First-principles data

compound  space group  system  theory  remark  result  measured
MgSiN$_{2}$  R3m, #160  -  DFT-HSE06  -  calculated smallest direct gap 2.935 eV  MgSiN2 (Pna21): smallest direct gap = 6.35 eV (film, optical transmittance)
BeZn$_{4}$STe$_{4}$  I$\bar{4}$, #82  -  DFT-PBEsol  -  elastic stiffness constant C$_{13}$ 44.15 GPa; elastic stiffness constant C$_{33}$ 82.07 GPa; elastic stiffness constant C$_{44}$ 38.34 GPa; isotropic Poisson ratio (VRH) 0.282; polycrystalline longitudinal sound velocity 4.177 km/s; v$_{t}$ (polycrystal) 2.300 km/s  -
Ga$_{2}$Al$_{4}$P$_{5}$As  P3m1, #156  -  r²SCAN+D3(BJ)  -  cell volume per atom 21 Å^3/atom  -
Ba$_{2}$ZrSnO$_{6}$  Fm$\bar{3}$m, #225  -  DFT-PBEsol  -  heat of formation -2.9 eV atom⁻¹  -
BaSrAg$_{2}$Se$_{3}$  Cm, #8  -  SevenNet-0 (machine-learned potential)  -  heat of formation -1.2 eV atom⁻¹  -
LiSrCuF$_{6}$  P312, #149  -  DFT (LDA)  -  electron effective mass 3.56 m0  -
BeHgSi$_{2}$P$_{4}$  I$\bar{4}$, #82  -  DFT-r2SCAN  without LO-TO splitting  highest optical phonon frequency at Γ 524 1/cm  -
Hf$_{2}$BSe  R3m, #160  keeping the Hf$_{2}$CSe lattice  DFT-PBEsol  -  mean NN distance 2.407 Å; average distance from the B site to its 6 nearest neighbors 2.316 Å  -
Cr3N2  R-3m  -2.4% uniaxial strain along [1-100], other dimensions held  MACE-MPA-0 (machine-learned potential)  -  softest optical mode frequency at q = 0 (negative if unstable) 143.8 1/cm  -
Ta4Pt3  P6/mmm  -  DFT-HSE06  -  density of states within about 0.2 eV of the Fermi energy 0.412 states/eV per atom  -
LaBiFeAlO6  R3  -  DFT-r2SCAN  not the ground state  cell volume per atom 12 Å^3/atom  -
Sc$_{4}$PSe$_{3}$  Pm$\bar{3}$m, #221  under biaxial strain of -2% in the (111) plane  PET-OMAD-S (machine-learned potential)  -  cell volume per atom 19 Å^3/atom  -
MgZn$_{2}$SeTe$_{2}$  Imm2, #44  -  DFT-HSE06  -  calculated bandgap 2.5 eV  -
TaIr$_{3}$Al$_{2}$  P4/mmm, #123  -  SevenNet-0 (machine-learned potential)  -  elastic stiffness constant C$_{44}$ 74.72 GPa; isotropic Poisson ratio (VRH) 0.404; polycrystalline longitudinal sound velocity 4.540 km/s; v$_{t}$ (polycrystal) 1.821 km/s; Debye temperature from elastic constants 252.3 K  -
TaIrNi  Imm2, #44  -  optB86b-vdW  -  density of states within about 0.2 eV of the Fermi energy 0.568 states/eV per atom; Fermi-surface average of v$_{F}$ 3.327 10⁵ m/s  -
MgBe$_{2}$Sb$_{2}$  P$\bar{3}$m1, #164  -  WC  -  density of states within about 0.2 eV of the Fermi energy 0.078 states/eV per atom  -